Calculated properties

* Li6CSe (space group P-6m2): GGA-PBEsol heat of formation -0.24 eV atom⁻¹
* IrTaO4 (space group Cmmm), same cell size and shape as TaNbO4: GGA-PBE net magnetization 0.03 μB per atom
* Ge2SSe (space group P21/m): HSE06@PBE computed electronic band gap 1.42 eV; vs experimental value: Ge2SSe (alloy, Pnma): band gap = 1.38 eV (polarised absorption and photoreflectance)
* Nb2AsP (space group Imm2): GGA-PBEsol crystallographic density Dx 7.414 g cm⁻³, mean NN distance 2.541 angstrom, cell length a 3.355 angstrom, b 3.402 angstrom, lattice constant c 11.45 angstrom, ⟨d⟩ from the Nb site to its 6 NNs 2.565 angstrom
* TaYO4 (space group I-4m2): LDA bulk elastic modulus 181 GPa
* Al4Co2RhRu (space group Pmm2), uniaxial [010] strain of +1.6%: GGA-PBEsol maximum distance from Rh to its first-shell neighbors 2.984 angstrom, average strain perpendicular to the loading direction -0.371 %
* SnPdAgAu (space group P3m1): GGA-PBEsol heat of formation 0.08 eV atom⁻¹
* alpha-cristobalite SiO2 (space group P41212), uniaxial [001] strain of -0.5%: GGA-PBE cell length a 5.090 angstrom, lattice constant c 7.075 angstrom, crystallographic density Dx 2.177 g cm⁻³, mean NN distance 1.625 angstrom, minimum first-shell coordination distance d_min of Si 1.625 angstrom, maximum distance from Si to its first-shell neighbors 1.625 angstrom; vs experimental value: unstrained SiO2 (cristobalite, tetragonal, P41212): density = 2.3 g/cm³; unstrained SiO2 (α-cristobalite, P41212): a = 4.972, c = 6.922 Å
* AlZn (space group R-3m), biaxially strained by +2% in the (0001) plane: PBE+D3 (remark: without LO-TO splitting) highest-frequency Γ mode without LO–TO splitting 304 1/cm
* GaCuSTe (space group I212121), (010)-plane biaxial strain: -2.4%, cell clamped out of plane: GGA-PBE average electron effective mass 0.07 m_e
* Fe3Co2Ni (space group Cmmm), +2% biaxial strain in the (001) plane, other dimensions held: GGA-PBE mean NN distance 2.487 angstrom, minimum first-shell coordination distance d_min of Fe 2.478 angstrom, maximum distance from Fe to its first-shell neighbors 3.017 angstrom
* AsRuO3 (space group R3m), biaxially strained by +1.6% in the (0001) plane: LDA D(E) averaged from about 0.2 eV below to about 0.2 eV above EF 0.600 states/eV per atom, strain energy 4.043 meV atom⁻¹, average in-plane normal stress (+ tensile, − compressive) 3.391 GPa
* Hf2BaCaO6 (space group Amm2): mBJ (remark: doubtful) harmonic mean of the directional hole effective masses 2.333 m_e
* TaC (space group P3m1), pressure: 4 GPa: GGA-PBE D(E) averaged from about 0.4 eV below to about 0.4 eV above EF 0.391 states/eV per atom
* TiHf2N2 (space group R3m): r²SCAN computed electronic band gap 0.00 eV
* GeSi2O6 (space group C222), biaxially strained by -1.5% in the (001) plane: GGA-PBEsol maximum distance from Si to its first-shell neighbors 1.618 angstrom, out-of-plane strain normal to (001) 1.841 %
* ZrSnSr2O6 (space group P4/mmm): HSE computed minimum direct band gap 4.441 eV
* Sn2Si4C3Ge3 (space group P3m1), pressure: 2 GPa: LDA D(E) averaged from about 0.4 eV below to about 0.4 eV above EF 0.269 states/eV per atom
* Pb2Ir3La (space group P6/mmm): r2SCAN+rVV10 D(E) averaged from about 0.2 eV below to about 0.2 eV above EF 0.500 states/eV per atom
* Ta2O5 (space group Pmmn), uniaxial [001] strain of +0.75%: PET-OMat-S (machine-learned potential) average volume per atom 14.2 A^3/atom; vs experimental value: unstrained Ta2O5 (Pmmm): volume = 12.73 Å³/atom (diffraction)
* Sb2SSeI2 (space group Pmn21), sheared by +3.6% between the [100] and [001] axes: PBE+D3(BJ) mean NN distance 2.757 angstrom, minimum first-shell coordination distance d_min of I 3.110 angstrom, maximum distance from I to its first-shell neighbors 3.172 angstrom
* ScBN2 (space group C2/m): SevenNet-l3i5 (machine-learned potential) average volume per atom 9.6 A^3/atom
* stannite SnZnCu2Se4, uniaxial [100] strain of +1.6%: GGA-PBE average volume per atom 24.1 A^3/atom; vs experimental value: unstrained SnZnCu2Se4 (I-42m): volume = 22.93 Å³/atom (diffraction)
* Al4TeSeS2 (space group P3m1): LDA (remark: without LO-TO splitting) highest-frequency Γ mode without LO–TO splitting 466 1/cm
* In6Se5S, sheet, +2% uniaxial strain along a shortest lattice vector, other dimensions held: GGA-PBEsol strain energy 2.297 meV atom⁻¹, uniaxial stress (tension positive) 1.057 N/m
* Al4WTi (space group Amm2): GGA-PBEsol (remark: doubtful: it includes the strain energy of another functional's geometry) heat of formation -0.21 eV atom⁻¹
* rock-salt PbTe (space group Fm-3m): PET-OMAD-S (machine-learned potential) bulk elastic modulus 39 GPa; vs experimental value: bulk modulus = 41.1 GPa (single crystal, 303.2 K, from single-crystal elastic constants)
* HI (space group Cmc21): rev-vdW-DF2 (remark: doubtful) cell length a 6.781 angstrom
* Co2PdPtCu4 (space group P4mm), at 10 GPa: EAM (force field) average volume per atom 11.6 A^3/atom
* PdNi5 (space group P-3m1): GGA-PBEsol heat of formation 0.09 eV atom⁻¹
* CoRu (space group R-3m): GGA-PBEsol (remark: not the ground state) crystallographic density Dx 11.21 g cm⁻³, mean NN distance 2.540 angstrom, cell length a 2.579 angstrom, lattice constant c 12.35 angstrom, ⟨d⟩ from the Ru site to its 12 NNs 2.559 angstrom
* Y2O2Te (space group I4/mmm), biaxially strained by +1% in the (001) plane: GW (G0W0@PBE) computed minimum direct band gap 3.311 eV